{"formula": "In2AlP2As", "sg": "I-4m2", "xc": "PET-OMAD-S (machine-learned potential)", "GH [GPa]": 30.66, "VRH-averaged elastic modulus E [GPa]": 79.68, "C11 [GPa]": 115.3, "C12 [GPa]": 31.71, "C13 [GPa]": 52.54, "C33 [GPa]": 92.04}
{"formula": "InSb-I", "case": "at 2 GPa", "expt.": "InSb (F-43m) at ambient pressure: shear modulus 22.1 GPa (isotropic average of measured elastic constants), C12 36.5 GPa (300 K), C44 30.2 GPa (single crystal, 300 K); InSb (ZnS type, F-43m) at ambient pressure: C11 67.2 GPa (single crystal, adiabatic); InSb (sphalerite, F-43m) at ambient pressure: Poisson's ratio 0.27; InSb (zincblende, F-43m) at ambient pressure: Young's modulus 61.9 GPa (isotropic polycrystal average)", "xc": "PET-OMAD-S (machine-learned potential)", "GH [GPa]": 22.03, "VRH-averaged elastic modulus E [GPa]": 57.19, "C11 [GPa]": 65.71, "C12 [GPa]": 37.99, "C44 [GPa]": 30.05, "Poisson's ratio from the Hill-averaged bulk and shear moduli": 0.298}
{"formula": "TiSiC2", "sg": "R3m", "xc": "MACE-MPA-0 (machine-learned potential)", "GH [GPa]": 59.35, "VRH-averaged elastic modulus E [GPa]": 158.3, "C11 [GPa]": 285.9, "C12 [GPa]": 155.4, "C13 [GPa]": 85.40, "C33 [GPa]": 230.1}
{"formula": "rock-salt ZrC", "sg": "Fm-3m", "case": "at 6 GPa", "expt.": "ZrC (Fm-3m) at ambient pressure: shear modulus 162 GPa (298 K), Young's modulus 400 GPa (ceramic, typical value), C11 470 GPa (roughly, at room temperature, from phonon dispersion curves), Poisson's ratio 0.192; ZrC (cubic, Fm-3m) at ambient pressure: C44 159.3 GPa (single crystal, 298 K); ZrC (rock salt, Fm-3m) at ambient pressure: C12 98.7 GPa (single crystal)", "xc": "PET-OMAD-S (machine-learned potential)", "GH [GPa]": 147.7, "VRH-averaged elastic modulus E [GPa]": 365.4, "C11 [GPa]": 524.9, "C12 [GPa]": 84.83, "C44 [GPa]": 112.5, "Poisson's ratio from the Hill-averaged bulk and shear moduli": 0.237}
{"formula": "GaB2As2Sb", "sg": "I-4m2", "xc": "PET-OMat-S (machine-learned potential)", "GH [GPa]": 61.78, "VRH-averaged elastic modulus E [GPa]": 150.2, "C11 [GPa]": 174.4, "C12 [GPa]": 26.90, "C13 [GPa]": 57.03, "C33 [GPa]": 163.0}
{"formula": "hexagonal ReB2", "expt.": "shear modulus 276 GPa (polycrystal, 300 K, resonant ultrasound spectroscopy), Young's modulus 712 GPa, C11 674 GPa (hexagonal ReB2 type, 295 K, resonant ultrasound spectroscopy), C12 192 GPa (hexagonal ReB2 type, 295 K, resonant ultrasound spectroscopy), C13 185 GPa (295 K, resonant ultrasound spectroscopy), C33 1023 GPa (hexagonal ReB2 type, 295 K, resonant ultrasound spectroscopy)", "xc": "PET-OMAD-S (machine-learned potential)", "GH [GPa]": 254.9, "VRH-averaged elastic modulus E [GPa]": 605.6, "C11 [GPa]": 586.9, "C12 [GPa]": 129.8, "C13 [GPa]": 158.1, "C33 [GPa]": 910.2}
{"formula": "PbNb2O6", "sg": "P-31m", "expt.": "PbNb2O6 (phase not stated): Young's modulus 29 GPa (ceramic, poled)", "xc": "PET-MAD-S 1.6 (machine-learned potential)", "GH [GPa]": 41.46, "VRH-averaged elastic modulus E [GPa]": 109.3, "C11 [GPa]": 230.5, "C12 [GPa]": 127.2, "C13 [GPa]": 56.89, "C33 [GPa]": 94.49}
{"formula": "Al3P2As", "sg": "I-4m2", "xc": "PET-OMat-S (machine-learned potential)", "GH [GPa]": 43.91, "VRH-averaged elastic modulus E [GPa]": 110.7, "C11 [GPa]": 144.7, "C12 [GPa]": 30.46, "C13 [GPa]": 56.77, "C33 [GPa]": 116.6}
{"formula": "AgBiS2", "sg": "R-3m", "xc": "GGA-PBEsol", "GH [GPa]": 20.90, "VRH-averaged elastic modulus E [GPa]": 57.45, "C11 [GPa]": 117.4, "C12 [GPa]": 64.00, "C13 [GPa]": 61.36}
{"formula": "CaLa", "sg": "P4/mmm", "xc": "PET-OMAD-S (machine-learned potential)", "GH [GPa]": 6.16, "VRH-averaged elastic modulus E [GPa]": 16.80, "Γ-point frequency of the computational cell's topmost phonon branch [cm⁻¹]": 180.6, "Poisson's ratio from the Hill-averaged bulk and shear moduli": 0.363, "speed of sound (longitudinal, polycrystalline) [km/s]": 2.693, "isotropic aggregate VS [km/s]": 1.248}
{"formula": "ZrAl3", "sg": "Pm-3m", "case": "lattice parameters set to ZrIr3 values", "expt.": "unstrained ZrAl3 (I4/mmm): Poisson's ratio 0.19 (single crystal); unstrained ZrAl3 (phase not stated): Young's modulus 196 GPa (phase of the measured sample not explicitly stated)", "xc": "PET-OMat-S (machine-learned potential)", "GH [GPa]": 86.72, "VRH-averaged elastic modulus E [GPa]": 212.2, "C11 [GPa]": 219.9, "C12 [GPa]": 81.65, "C44 [GPa]": 100.9, "Poisson's ratio from the Hill-averaged bulk and shear moduli": 0.223}
{"formula": "fergusonite LaNbO4", "sg": "C2/c", "xc": "GGA-PBEsol", "GH [GPa]": 54.83, "VRH-averaged elastic modulus E [GPa]": 144.1, "Poisson's ratio from the Hill-averaged bulk and shear moduli": 0.314, "speed of sound (longitudinal, polycrystalline) [km/s]": 5.786, "isotropic aggregate VS [km/s]": 3.012, "Debye temperature (elastic) [K]": 421.0}